Computed values

Formula & Space group & Case & Theory & Remark & Result & observed \\
\hline
Lu2 Se1 Si1 & No. 166 & - & DFT (PBEsol) & - & Debye temperature from elastic constants 270.3 K & - \\
IrB & P-6m2 & - & r2SCAN meta-GGA & - & cell volume per atom 10.8 Å³/atom & - \\
Ag2GeS3 & P1 & - & WC & - & density of electronic states g(E) within roughly 0.4 eV on either side of the Fermi level 0.387 states/eV per atom & - \\
Mn3 Ni5 & No. 65 & - & PET-OMat-S (machine-learned potential) & - & bulk elastic modulus 163 GPa & - \\
Nb2 Re1 S8 Zr1 & No. 156 & - & vdW-DF2 & - & density of electronic states g(E) within roughly 0.4 eV on either side of the Fermi level 0.603 states/eV per atom & - \\
Ba1 Cr1 S2 & No. 129 & biaxially strained by +1.5% in the (001) plane & DFT (PBEsol) & - & lattice strain perpendicular to the (001) planes -0.493 % & - \\
hafnium nitride & No. 194 & starting prototype: NiAs & r2SCAN meta-GGA & - & formation energy from the elements -1.53 eV atom⁻¹ & HfN (NaCl type, Fm-3m): formation enthalpy -369.4 kJ/mol, or -1.914 eV/atom \\
Bi5SnS5 & C2/m & - & PET-OMat-S (machine-learned potential) & without LO-TO splitting & maximum zone-center phonon frequency (no LO-TO splitting) 222 cm^-1 & - \\
Ti2IrGa3 & R-3m & - & HSEsol & - & calculated bandgap 0.00 eV & - \\
TlInAl2Po4 & P4/nbm & - & HSE06 hybrid DFT & - & energy relative to the I422 ordering 0.222 meV atom⁻¹ & - \\
Ca1 Ge4 O9 & No. 5 & - & r2SCAN meta-GGA & doubtful & hole effective mass (harmonic mean over directions) 4.925 m₀ & - \\
Ca3Mg2Ge4 & C2/m & - & SevenNet-0 (machine-learned potential) & - & bulk elastic modulus 45 GPa & - \\
Ag1 O5 Se2 & No. 15 & - & HSE06+D3(BJ) & - & calculated bandgap 0.00 eV & - \\
ordered Ga$_{0.8}$Al$_{0.2}$P & No. 119 & under an applied pressure of 3 GPa & r2SCAN meta-GGA & - & unit-cell parameter a 3.819 Å; lattice constant c 26.96 Å; density 3.893 g/cm3; average nearest-neighbor distance 2.337 Å; shortest bond length from P to its first coordination sphere 2.335 Å; longest center-to-vertex distance in the P coordination polyhedron 2.340 Å & - \\
Ge1 Mo3 Nb3 Sn1 & No. 146 & - & r2SCAN+rVV10 & - & calculated bandgap 0.00 eV & - \\
RuO4 & C2/c & -0.75% uniaxial strain along [100] & DFT-LDA & - & calculated min. direct gap 2.427 eV & - \\
Au1 Br4 Cl2 Cs2 Cu1 & No. 139 & -3% strain along [100], no Poisson relaxation & HSE06 hybrid DFT & doubtful & hole effective mass (harmonic mean over directions) 0.402 m₀ & - \\
S2 Sb2 Sn2 Te3 & No. 8 & - & DFT (PBEsol) & - & cell volume per atom 29.6 Å³/atom & - \\
Bi1 Li1 & No. 194 & - & vdW-DF-C09 & doubtful & density of electronic states g(E) within roughly 0.2 eV on either side of the Fermi level 0.395 states/eV per atom & - \\
Ba2 Ga1 O4 & No. 139 & - & r2SCAN+D4 & - & cell volume per atom 15.2 Å³/atom & - \\
Mg4MnCd3S4Te4 & Cm & +4.5% uniaxial strain along [010], other dimensions held & LAK & - & calculated bandgap 2.02 eV & - \\
Al8 C1 N4 S2 Si1 & No. 38 & [100] axis strained uniaxially by -4.5% & MACE-MPA-0 (machine-learned potential) & - & strain energy per atom 12.07 meV atom⁻¹; longitudinal stress in uniaxial tension (+) or compression (−) -6.015 GPa & - \\
PSnF7 & P-1 & - & B3LYP & - & calculated min. direct gap 6.762 eV & - \\
post-perovskite iron(III) oxide & No. 63 & biaxially strained by -2.4% in the (010) plane & r2SCAN meta-GGA & - & density of electronic states g(E) within roughly 0.2 eV on either side of the Fermi level 0.270 states/eV per atom; spin polarization near E$_F$ 45.01 %; maximum site-projected spin moment 4.090 Bohr magnetons; strain energy per atom 12.53 meV atom⁻¹; ⟨σ$_∥$⟩ (tension positive) -8.509 GPa & unstrained Fe2O3 (α, corundum, R-3c): ordered moment 5 μB (for Fe, approximate, neutron diffraction) \\
Pb2SnZnS4 & Pm & - & r2SCANh & - & calculated bandgap 2.03 eV & - \\
P1 Se1 U1 & No. 129 & +2.4% strain along [001], no Poisson relaxation & DFT-LDA & - & total magnetic moment per atom 0.68 μ_B/atom & unstrained P1 Se1 U1 (I4/mmm): saturation moment per atom 0.3433 μB (5 K, spontaneous moment from easy-axis magnetisation) \\
Cu1 N2 Na5 & No. 139 & +1% strain along [001], no Poisson relaxation & revTPSS & - & density of electronic states g(E) within roughly 0.2 eV on either side of the Fermi level 0.434 states/eV per atom & - \\
NiF3 & Pm-3m & - & MACE-MPA-0 (machine-learned potential) & - & cell volume per atom 14.6 Å³/atom & - \\
Cu1 Ga1 O1 Te1 & No. 129 & same cell size and shape as CuAlOTe & HSE06 hybrid DFT & - & calculated bandgap 0.00 eV & - \\
Br6 Cs1 Ge1 Sb1 & No. 149 & - & MACE-MPA-0 (machine-learned potential) & - & cell volume per atom 43.7 Å³/atom & - \\
Ta2MoFe & Fm-3m & - & r2SCAN meta-GGA & - & calculated bandgap 0.00 eV & - \\
F5 O2 Pd1 & No. 1 & under an applied pressure of 1 GPa & rev-vdW-DF2 & - & density of electronic states g(E) within roughly 0.2 eV on either side of the Fermi level 0.715 states/eV per atom & - \\